Calculations on Pb3Sn2S2Se3 (R3m, #160) with rev-vdW-DF2 yield a volume of 28.4 Å3/atom.
With DFT-PBEsol, we obtain for Sn2GeSi (R3m) (-3% biaxial strain in the (0001) plane) a total energy per atom referenced to zero strain of 22.31 meV/atom and a direction-averaged in-plane stress σip (positive for tension) of -4.311 GPa.
With DFT-PBEsol, we obtain for Sc2InAl2N5 (R3m, #160) (remark: without LO-TO splitting) a top zone-centre optical mode of 705 cm-1.
Calculations on Ga2O3 (R3m) (on the lattice of Al2O3) with DD-RSH-CAM yield a computed band gap Eg of 6.63 eV. In the lab, unstrained Ga2O3 (monoclinic, C2/m) shows a band gap of 4.9 eV.
With DFT (LDA), we obtain for CrPb2 (P6_222, #180) (remark: not the ground state) a magnetization M of 1.40 μB per atom.
With vdW-DF3-opt2, we obtain for AgTlTe (P4/nmm) (remark: doubtful: it includes the strain energy of another functional's geometry) an E_f of -0.16 eV/atom. As measured, AgTlTe (Pnma) has a formation enthalpy of -63.59 kJ/mol, or -0.2197 eV/atom (298 K, EMF).
Calculations on NiAl7 (Fm-3m) (on the lattice of TiAl7) with vdW-DF-C09 yield a largest atomic spin magnetic moment of 0.000 μB.
With DFT-PBEsol, we obtain for Y2O2Se (P-3m1, #164) (-1% [11-20] uniaxial strain) a computed band gap Eg of 1.97 eV.
Calculations on MgPb2S2Se (Immm) with DFT-PBEsol yield a B0 of 61 GPa.
With PBEsol+D3(BJ), we obtain for BSe (R-3m, #166) a computed band gap Eg of 1.52 eV.
Calculations on AgCu2 (P6_3/mmc, #194) with DFT-r2SCAN yield a phonon-limited in-plane resistivity ρab at 300 K of 2.751 micro-ohm cm, a phonon-limited resistivity along the c axis at 300 K of 2.927 micro-ohm cm, an electron-phonon coupling constant λ of 0.185 and an electron mean free path at 300 K of 29.26 nm.
Calculations on MgAl2Se4 (I-42m, #121) with DFT-r2SCAN yield a lattice parameter along the a axis of 5.458 Å, a c lattice constant of 11.85 Å, a ρ of 3.707 g/cm3 and an average nearest-neighbor distance ⟨dNN⟩ of 2.431 Å.
Calculations on Pd3TeS3Se2 (Cm) with DFT-HSE06 yield a computed band gap Eg of 0.00 eV.
With BEEF-vdW, we obtain for CuAl4 (R-3m, #166) a D(E) averaged from about 0.2 eV below to about 0.2 eV above EF of 0.375 states/eV per atom, a directionally averaged bare plasma frequency of 8.717 eV, an ωp (basal plane) of 8.867 eV, an unscreened plasma frequency along c of 8.408 eV, a (ρλ)_avg over directions of 7.568 10⁻¹⁶ Ω m² and a ρλ figure of merit for basal-plane transport of 7.371 10⁻¹⁶ Ω m².
With MACE-MPA-0 (machine-learned potential), we obtain for Rh2Al3 (I4/mmm, #139) a volume of 13.8 Å3/atom.
Calculations on Ti5Au (Cmmm) with r2SCAN+SOC yield a D(E) averaged from about 0.2 eV below to about 0.2 eV above EF of 1.344 states/eV per atom.